We ran PBEsol on a neutral missing C atom (next to 4 Si) in C3Si2W (space group P3m1) (24-site supercell) and found that its density of states within about 0.4 eV of the Fermi level is 0.333 states/eV per atom.
We ran r2SCAN+D3(BJ)-ATM on Sn substituting for Au in purple plague (AuAl2) (space group Fm-3m) (5% Sn) and found that its density of states within about 0.4 eV of the Fermi level is 0.270 states/eV per atom.
When Al3GaGe2W3 (space group C2) is calculated with r2SCAN+D3(BJ)+SOC, the density of states within about 0.4 eV of the Fermi level is 0.327 states/eV per atom.
We ran v2-sregTM on a neutral He interstitial in TaTiW14 (space group Cmmm) (32-site supercell) and found that its density of states within about 0.4 eV of the Fermi level is 0.395 states/eV per atom.
We ran PBEsol on Fe3PtAl4 (space group P4/mmm) and found that its density of states within about 0.4 eV of the Fermi level is 0.806 states/eV per atom, its spin polarisation near the Fermi level is -36.26 % and its largest spin moment on one atom is 0.566 μB.
We ran r2SCAN on Au at the Ni position in CoCuNiTi (space group Pmmm) (on 1 of 8 sublattice sites) and found that its density of states within about 0.4 eV of the Fermi level is 0.568 states/eV per atom.
We ran r2SCAN+D3(BJ) on a neutral Mg antisite on the Au site in Au2InMg7 (space group I4/mmm) (50-site supercell) and found that its density of states within about 0.4 eV of the Fermi level is 0.363 states/eV per atom.
We ran HSE03 on a neutral Hf antisite on the Ti site in HfN4TiZr2 (space group P3m1) (32-site supercell) and found that its density of states within about 0.4 eV of the Fermi level is 0.234 states/eV per atom.
As measured, SrRuO3 (Pnma) has an ordered moment of 1.4 μB (for Ru, neutron powder diffraction). When monostrontium ruthenate (space group I4/mcm) is calculated with MGGAC, the density of states within about 0.4 eV of the Fermi level is 0.268 states/eV per atom, the spin polarisation near the Fermi level is -94.59 % and the largest spin moment on one atom is 1.433 μB.
When Mo at the Ru position in NbPt2Ru (space group P4/mmm) (on 1 of 8 sublattice sites) is calculated with r2SCAN, the density of states within about 0.4 eV of the Fermi level is 0.595 states/eV per atom.
When CuInHfO4 (space group Pmc21) is calculated with r2SCAN, the density of states within about 0.4 eV of the Fermi level is 0.202 states/eV per atom.
We ran r2SCAN+rVV10 on Ni substituting for Fe in FeSi (space group Pm-3m) (1 in 16) (remark: doubtful: the average over energy may be far from the value at the Fermi level itself, and can even change the other way) and found that its density of states within about 0.4 eV of the Fermi level is 0.368 states/eV per atom.
We ran HSE06 on Mn at the Pt position in A15 Cr3Pt (space group Pm-3n) (on 1 of 8 sublattice sites) (remark: doubtful: the cells may differ in a second way, such as a distortion that only some of them made, so their differences needn't come from the stated change) and found that its density of states within about 0.4 eV of the Fermi level is 0.800 states/eV per atom.
When Br substituting for P in MnP-type WP (space group Pnma) (1 in 16) is calculated with r2SCAN, the density of states within about 0.4 eV of the Fermi level is 0.495 states/eV per atom.
We ran SOGGA11 on In5MgSe8 (space group I-4m2) and found that its density of states within about 0.4 eV of the Fermi level is 0.248 states/eV per atom.
When Nb substituting for Zr in HfZrAl4 (space group F-43m) (1 in 4) is calculated with LAK, the density of states within about 0.4 eV of the Fermi level is 0.364 states/eV per atom.
We ran r2SCAN on Pd at the Ru position in AlNbNiRu (space group F-43m) (on 1 of 8 sublattice sites) and found that its density of states within about 0.4 eV of the Fermi level is 0.865 states/eV per atom.
We ran r2SCAN+rVV10 on a neutral Au antisite on the Zn site (site 2 of 3) in AuNi4Zn3 (space group Pmma) (32-site supercell) and found that its density of states within about 0.4 eV of the Fermi level is 0.597 states/eV per atom.
We ran LDA on a neutral Se vacancy in TaSnS3Se (space group P3m1) (24-atom cell) and found that its density of states within about 0.4 eV of the Fermi level is 0.264 states/eV per atom.
We ran rVV10 on P at the S position (site 3 of 3) in Pt2S3Se5Ti2 (space group Pm) (on 1 of 6 sublattice sites) and found that its density of states within about 0.4 eV of the Fermi level is 0.392 states/eV per atom.
We ran SCAN on a neutral missing Ti atom (site 1 of 2) in Si8Ti3W (space group C222) (24-site supercell) and found that its density of states within about 0.4 eV of the Fermi level is 0.303 states/eV per atom.
When a neutral C interstitial in LaRhPdSbAs (space group P4/nmm) (30-atom cell) is calculated with PBEsol, the density of states within about 0.4 eV of the Fermi level is 0.446 states/eV per atom.
We ran LDA on a neutral Te antisite on the Ag site (5-fold site) in Ag3S3Te (space group P21/m) (28-site supercell) and found that its density of states within about 0.4 eV of the Fermi level is 0.351 states/eV per atom.
When Co2MnSi (L21, Fm-3m) is measured, the ordered moment is 3.6 μB (for Mn). When Co2MnSi (space group P4/mmm) is calculated with r2SCAN+rVV10, the density of states within about 0.4 eV of the Fermi level is 0.310 states/eV per atom, the spin polarisation near the Fermi level is 90.28 % and the largest spin moment on one atom is 3.148 μB.
We ran LDA on Mo at the Al position in A15 AlV3 (12.5% Mo substitution) and found that its density of states within about 0.4 eV of the Fermi level is 1.353 states/eV per atom, its net spin moment of the cell is 0.000 μB and its largest spin moment on one atom is 0.000 μB.
We ran r2SCAN on Ti2IrO5 (space group C2/m) and found that its density of states within about 0.4 eV of the Fermi level is 0.275 states/eV per atom, its spin polarisation near the Fermi level is 93.14 % and its largest spin moment on one atom is 0.428 μB.
When a neutral Nb vacancy (next to 3 C and 3 N) in TaNb3C2N2 (space group P-6m2) (32-atom cell) is calculated with PBEsol, the density of states within about 0.4 eV of the Fermi level is 0.330 states/eV per atom.
When Mn at the Ni position in nickel disilicide (space group I4/mmm) (-0.75% (001) epitaxial strain, dopant fraction 1/8) is calculated with TPSS, the density of states within about 0.4 eV of the Fermi level is 0.239 states/eV per atom.
When V3S4 (space group P63/m) is calculated with HSE06, the density of states within about 0.4 eV of the Fermi level is 0.248 states/eV per atom.
When uranium diboride (space group P6/mmm) is calculated with r2SCAN+SOC, the density of states within about 0.4 eV of the Fermi level is 1.008 states/eV per atom.
When Ir at the Sn position in D019 SnTi3 (space group P63/mmc) (on 1 of 6 sublattice sites) is calculated with r2SCAN, the density of states within about 0.4 eV of the Fermi level is 1.108 states/eV per atom.
When a neutral Ba vacancy (site 2 of 2) in Ba3CaSn2O9 (space group P-3m1) (30-atom cell) is calculated with r2SCAN, the density of states within about 0.4 eV of the Fermi level is 0.972 states/eV per atom.